Simulation summary

crystal & space group & system & lab value & method & remark & result \\
\hline
Ba$_2$ZrPbO$_6$ & Fm$\bar{3}$m & +0.5% uniaxial strain along [111] & - & DFT (PBEsol) & - & total energy per atom referenced to zero strain 0.213 meV per atom; uniaxial normal stress (compression negative) 0.905 GPa \\
Mg$_3$Ge$_2$CN$_6$ & C2/m & - & - & r2SCAN50 & - & calculated band-gap energy 5.4 eV \\
Mg$_3$WN$_3$ & Cmcm & - & - & HSE12s & - & mean density of states in a window of roughly ±0.4 eV centred on E$_F$ 0.051 states/eV per atom \\
Cd2B & P-3m1 & - & - & r2SCAN+SOC & - & mean atomic volume 16 Å3/atom \\
K2SCl4I2 & I4/m & - & - & hybrid DFT (HSE06) & - & calculated band-gap energy 1.9 eV \\
4H-stannic sulfide & - & +1.5% biaxial strain in the (0001) plane & unstrained SnS2 (P-3m1): smallest direct gap = 2.88 eV (optical measurement) & GW (G₀W₀@PBE) & - & calculated E$_g$^dir 2.333 eV \\
Ta$_2$NbVS$_8$ & Pmm2 & - & - & r2SCAN+D3(BJ) & doubtful & magnetic moment 0.0 Bohr magnetons per atom \\
MoCr5 & C2/m & - & - & DFT (PBEsol) & - & formation energy from the elements 0.1 eV/atom \\
TaAuZn$_2$ & Fm$\bar{3}$m & - & - & DFT (PBEsol) & - & mean density of states in a window of roughly ±0.2 eV centred on E$_F$ 0.662 states/eV per atom; average band velocity magnitude at E$_F$ 3.192 10⁵ m/s; modulus of rigidity (Hill average) 30.64 GPa; Young's modulus (Voigt–Reuss–Hill average) 86.44 GPa; second-order elastic constant C$_{11}$ 189.4 GPa; second-order elastic constant C$_{12}$ 147.3 GPa \\
Ga5PAs3Sb & Imm2 & - & - & DFT (LDA) & - & lowest optical phonon frequency at Γ (imaginary shown as negative) 47.64 cm^-1 \\
HfGaGe & Imma & - & - & DFT (r2SCAN) & - & formation energy from the elements -0.1 eV/atom \\
Ca$_2$Co$_3$Au & R$\bar{3}$m & +2% biaxial strain in the (10-10) plane & - & DFT (r2SCAN) & - & mean atomic volume 18 Å3/atom \\